Simulation summary

A freestanding sheet of PbSeO<sub>3</sub> (lead selenite) was studied in r2SCAN, where its effective mass of electrons equals 1.01 mₑ. Within PBEsol, YAl<sub>2</sub>Si<sub>2</sub>(11-20) (P-3m1, #164) (10.4 Å film) is found to have a work function of 4.03 eV. W substituting for Mo in 2H-MoSe2 (P63/mmc) (1 in 8) was studied in GFN1-xTB (tight binding) (remark: doubtful: it relaxed to a cell whose proportions differ from the given one's by over 8%), where its calculated largest gap near E<sub>F</sub> equals 1.075 eV and its calculated E<sub>gap</sub> (HOMO-LUMO) equals 1.075 eV. Experiment gives undoped MoSe2 (2H, P63/mmc) a band gap of 1.1 eV (indirect). WNbSi<sub>4</sub>(001) (I4<sub>1</sub>/amd, #141) (4.0 Å film) was studied in r2SCAN (remark: doubtful: it includes the strain energy of another functional's geometry), where its γ<sub>surf</sub> equals 2.32 J m-2. Lu<sub>2</sub>TaAsO<sub>8</sub> (Cm, #8) was studied in MACE-MPA-0 (machine-learned potential), where its K<sub>0</sub> equals 156 GPa. spinel Sc<sub>2</sub>ZnO<sub>4</sub> was studied in LDA, where its cell volume per atom equals 11.4 Å³ per atom. WMoGeSi<sub>3</sub>(010) (Amm2, #38) (9.1 Å film) was studied in PET-MAD-S 1.6 (machine-learned potential), where its γ<sub>surf</sub> equals 1.98 J m-2. Ta at the Mo position in wulfenite (lead molybdate) (1 in 4) was studied in AM05 (remark: doubtful), where its total spin magnetic moment of the cell equals 0.001 Bohr magnetons and its maximum site-projected spin moment equals 0.000 Bohr magnetons. Within PBE, Cd<sub>2</sub>Zn<sub>2</sub>SeS<sub>3</sub> (Fmm2, #42) is found to have a mean interatomic distance between selenium and its 4 nearest neighbouring atoms of 2.568 Å. Within rev-vdW-DF2, In<sub>3</sub>GaAlP<sub>5</sub>(010) (Imm2, #44) (6.0 Å film) (remark: doubtful: it includes the strain energy of another functional's geometry) is found to have a γ<sub>surf</sub> of 0.88 J m-2. C49-titanium disilicide was studied in r2SCAN, where its average DOS within approximately ±0.2 eV of the Fermi level equals 0.252 states/eV per atom. Li<sub>4</sub>AlTaO<sub>6</sub> (Amm2, #38) was studied in vdW-DF-C09 (remark: doubtful: it includes the strain energy of another functional's geometry), where its E<sub>f</sub> equals -2.63 eV atom⁻¹. In<sub>2</sub>GaAlN<sub>4</sub> (P3m1, #156) was studied in HSE06@PBE, where its calculated largest gap near E<sub>F</sub> equals 1.729 eV and its calculated E<sub>gap</sub> (HOMO-LUMO) equals 1.729 eV. Li<sub>4</sub>CaMgSi<sub>2</sub> (R3m, #160) was studied in PBEsol, where its min. optical phonon freq. at Γ (imag. as negative) equals 117.3 cm-1. A neutral Hf vacancy in rock-salt HfN (Fm-3m) (32-atom cell, N-rich) was studied in PBEsol, where its formation energy E<sub>f</sub> equals -1.28 eV. Within AM05, NiSi (nickel monosilicide) (Pmmn, #59) is found to have an electronic DOS g(E<sub>F</sub>) of 0.272 states/eV per atom and a mean Fermi velocity ⟨v<sub>F</sub>⟩ of 5.783 10⁵ m/s. Within PW91, Ag (silver) (I4/mmm, #139) is found to have a calculated VBM–CBM gap of 0.00 eV. In the lab, Ag (Fm-3m) shows a band gap of 0 eV (a metal, no gap). A sheet of MoReSe4 (C2/m) (2 layers) was studied in PBE, where its average DOS within approximately ±0.2 eV of the Fermi level equals 0.448 states/eV per atom. Nb at the W position (site 2 of 2) in W<sub>2</sub>MoVS<sub>8</sub> (Pmm2, #25) (1 in 4) was studied in PBE+D3(BJ), where its unit-cell edge length a equals 3.169 Å, its length of lattice vector b equals 11.89 Å, its unit-cell edge length c equals 5.485 Å, its mean dopant–neighbour distance over the 6 closest atoms equals 2.428 Å and its volume change per atom equals 0.912 %. Within SevenNet-l3i5 (machine-learned potential), CrFeAs<sub>2</sub> (Pmc2<sub>1</sub>, #26) (remark: doubtful: it relaxed to a cell whose proportions differ from the given one's by over 8%) is found to have a K<sub>0</sub> of 143 GPa. TiPdSi<sub>2</sub> (P2<sub>1</sub>/m, #11) was studied in PBEsol, where its unit-cell edge length a equals 4.873 Å, its length of lattice vector b equals 3.513 Å, its unit-cell edge length c equals 6.901 Å, its volumetric mass density equals 5.927 g/cm3, its average distance from each atom to its closest neighbor equals 2.422 Å and its cell angle beta (conventional cell) equals 93.47 deg. A freestanding sheet of In<sub>2</sub>Sb<sub>2</sub>S<sub>3</sub>Te<sub>3</sub> (Cm, #8) (2 layers) was studied in PBE+D3(BJ) (remark: doubtful), where its VBM depth below vacuum equals 5.11 eV. MnFeNi<sub>2</sub> (Pmmm, #47) was studied in MEAM (force field), where its K<sub>0</sub> equals 173 GPa. TaRuSb (F-43m, #216) was studied in PBE0, where its calculated largest gap near E<sub>F</sub> equals 1.976 eV and its calculated E<sub>gap</sub> (HOMO-LUMO) equals 1.976 eV. ZrTa<sub>4</sub>C<sub>5</sub> (C2/m, #12) was studied in PBE, where its unit-cell edge length a equals 5.535 Å, its length of lattice vector b equals 3.196 Å and its unit-cell edge length c equals 13.19 Å. Within PBE+D3(BJ), W<sub>2</sub>S<sub>3</sub>Se (P3m1, #156) (under +1% of biaxial strain in the (0001) plane) is found to have a calculated largest gap near E<sub>F</sub> of 0.777 eV and a calculated E<sub>gap</sub> (HOMO-LUMO) of 0.777 eV. Pb at the Sb position in a sheet of SbNbSe<sub>4</sub> (under +3% of biaxial strain in its plane, 25% Pb) was studied in PBEsol, where its average DOS within approximately ±0.4 eV of the Fermi level equals 0.261 states/eV per atom. Within PBE+D3, SnSi<sub>3</sub>O<sub>8</sub> (P2, #3) is found to have an effective mass of electrons of 0.35 mₑ. Within HSE06, a (11-20)-cut slab of CaAl<sub>2</sub>Si<sub>2</sub> (about 8 Å thick, with Sr for the outermost Ca) is found to have a calculated VBM–CBM gap of 0.77 eV. Within PET-OMat-S (machine-learned potential), Se at the Cl position in LiCl (lithium chloride) (Immm, #71) (under +1.5% of biaxial strain in the (110) plane, 1 in 27) is found to have a substitutional energy of 2.98 eV. The (11-20) surface of TiAl (P-6m2) (10.0 Å film) was studied in PBEsol, where its average DOS within approximately ±0.2 eV of the Fermi level equals 0.834 states/eV per atom. A neutral S vacancy in CuC<sub>2</sub>N<sub>2</sub>S<sub>2</sub> (P-1, #2) (28-atom cell, from the pure elements) was studied in SevenNet-l3i5 (machine-learned potential) (remark: doubtful: it includes the strain energy of another functional's geometry), where its formation energy E<sub>f</sub> equals 1.01 eV.